DFT results

## ordered W0.5Mo0.5Se0.5TeS0.5 (P3m1, No. 156), ε_biax = +1% in the (0001) plane
rev-vdW-DF2 results
harmonic average of the effective mass of holes over crystal directions: 0.997 m₀
strain energy: 2.493 meV/atom
average of the two in-plane principal stresses (tension taken as positive): 1.875 GPa

## MnLi2O2 (P-3m1, No. 164)
DFT-PBE results
magnetic moment: 1.0 μB per atom

## Ga6AsSb5 (Cm)
PET-MAD-S 1.6 (machine-learned potential) results
volume per atom: 28 Å³ per atom

## ordered IrCl0.5Br2.5 (Amm2, No. 38)
PBE+D3(BJ) results
ρ: 6.205 g/cm3
mean nearest-neighbour distance: 2.459 Å
cell parameter a: 6.416 Å
unit-cell parameter b: 10.94 Å
unit-cell parameter c: 6.251 Å
avg. NN distance at the Ir site (6 neighbors): 2.484 Å

## NbTaC (P-3m1, No. 164), ε_biax = -0.75% in the (11-20) plane
DFT-HSE06 results
calculated band gap: 0.0 eV

## CaHgBi (P-62m)
MACE-MPA-0 (machine-learned potential) results
remark: without LO-TO splitting
highest phonon wavenumber at q = 0 (without LO–TO splitting): 129 cm-1

## ZrWS3Se, sheet
DFT (LDA) results
DOS within ~0.2 eV of EF: 0.520 states/eV per atom

## AlNi (Pnma, No. 62), lattice parameters set to NiSi values
DFT-PBEsol results
DOS within ~0.2 eV of EF: 0.469 states/eV per atom

## B2 PdZn
DFT-r2SCAN results
DOS within ~0.2 eV of EF: 0.404 states/eV per atom
average Fermi velocity: 7.009 10⁵ m/s

## ordered Ge0.5Si0.5O2 (Cmmm, No. 65), at a pressure of 6 GPa
MACE-MPA-0 (machine-learned potential) results
volume per atom: 9 Å³ per atom

## SnPbO2 (P4mm, No. 99), uniaxial ε_[110] = +1.5%, ε⊥ = 0
HSE06@PBE results
calculated direct gap Eg,dir: 2.517 eV

## AlN (Fm-3m, No. 225)
DFT (LDA) results
remark: without LO-TO splitting
highest phonon wavenumber at q = 0 (without LO–TO splitting): 476 cm-1
lab value: AlN (F-43m): highest zone-centre phonon 646 cm⁻¹ (film, infrared spectroscopic ellipsometry)

## RuCoNi2 (F-43m)
optB88-vdW results
remark: doubtful: it includes the strain energy of another functional's geometry
ΔHf: 0.2 eV/atom

## Cd3GeS4 (R3m, No. 160)
MS2 results
DOS within ~0.2 eV of EF: 0.078 states/eV per atom

## SnInCu (I4mm, No. 107)
WC results
remark: doubtful
DOS within ~0.2 eV of EF: 0.498 states/eV per atom
average Fermi velocity: 9.261 10⁵ m/s

## ordered WS0.75Se1.25 (P3m1, No. 156), ε_biax = +1% in the (0001) plane
revTPSS results
calculated direct gap Eg,dir: 0.853 eV

## ordered CuIn0.75Ga0.25O2 (P2/m, No. 10), uniaxial ε_[100] = +3%, ε⊥ = 0
DFT-HSE06 results
calculated band gap: 1.6 eV

## hexagonal WO3 (P6/mmm, No. 191)
DFT-r2SCAN results
calculated band gap: 1.0 eV
lab value: WO3 (P6/mmm): band gap 2.81 eV (nanostructure, UV-vis diffuse reflectance)

## ice VIII (H2O) (I41/amd), -1% biaxial strain in the (001) plane
PBE+D3(BJ) results
remark: doubtful
shortest O–neighbor distance in the first coordination shell: 0.991 Å
maximum distance from O to its first-shell neighbors: 0.991 Å

## OsPAs (Pmn21, No. 31), at a pressure of 2 GPa
DFT-PBE results
remark: doubtful
⟨ε∞⟩: 19.31
n∞ (orientational average): 4.395

## Ta8C5 (R-3m, No. 166)
revPBE results
ΔHf: -0.6 eV/atom

## NiFe5 (C2/m, No. 12), uniaxially strained by +2.4% along [010]
DFT-PBEsol results
DOS within ~0.2 eV of EF: 1.034 states/eV per atom
spin polarisation near the Fermi level: -34.30 %
maximum local spin moment: 2.493 μB
strain energy: 1.096 meV/atom
uniaxial stress (+ tensile, − compressive): 1.651 GPa

## ordered PbZr0.5Ti0.5O3 (P4mm, No. 99)
DFT-PBEsol results
harmonic average of the effective mass of holes over crystal directions: 0.524 m₀

## Ti2SnBaO6 (P4mm, No. 99)
DFT-PBE results
ρ: 5.368 g/cm3
mean nearest-neighbour distance: 2.018 Å
cell parameter a: 3.879 Å
unit-cell parameter c: 9.205 Å
avg. NN distance at the Sn site (12 neighbors): 2.869 Å

## W
DFT-r2SCAN results
DOS within ~0.2 eV of EF: 0.392 states/eV per atom
average Fermi velocity: 8.480 10⁵ m/s

## Zr3C (R-3c)
DFT-PBE results
ΔHf: -0.5 eV/atom

## PtSe2, sheet
DFT-PBE results
EA: 4.4 eV

## Ru, ε_biax = -3% in the (10-10) plane
EAM (force field) results
lowest optical phonon frequency at Γ (imaginary shown as negative): 92.28 cm-1

## ordered InTe0.5S0.5 (P21/m, No. 11)
PET-MAD-S 1.6 (machine-learned potential) results
volume per atom: 30 Å³ per atom

## Mn2PBr (Cm, No. 8), uniaxially strained by +1% along [100]
HSEsol results
magnetic moment: 0.0 μB per atom

## SnNiAg2 (Pm, No. 6)
MACE-MPA-0 (machine-learned potential) results
lowest optical phonon frequency at Γ (imaginary shown as negative): 41.21 cm-1

## Ge3Sc2Se3Te3 (C2/m, No. 12)
SevenNet-l3i5 (machine-learned potential) results
Voigt–Reuss–Hill shear modulus: 25.21 GPa
E_VRH: 63.48 GPa
νH: 0.259
aggregate compressional wave velocity VP: 3.764 km s⁻¹
aggregate shear-wave velocity VS: 2.148 km s⁻¹
Debye characteristic temperature from elastic data: 241.1 K